DFT results

SrNiCu₂ (space group R3m) was studied in PET-OMat-S (machine-learned potential), where its formation energy equals -0.1 eV per atom.

Within rVV10, 1T-PdSe2 (space group P-3m1) is found to have a volume of 21 Å³ per atom. In the lab, PdSe2 (Pbca) shows a volume of 21.20 Å³/atom (diffraction).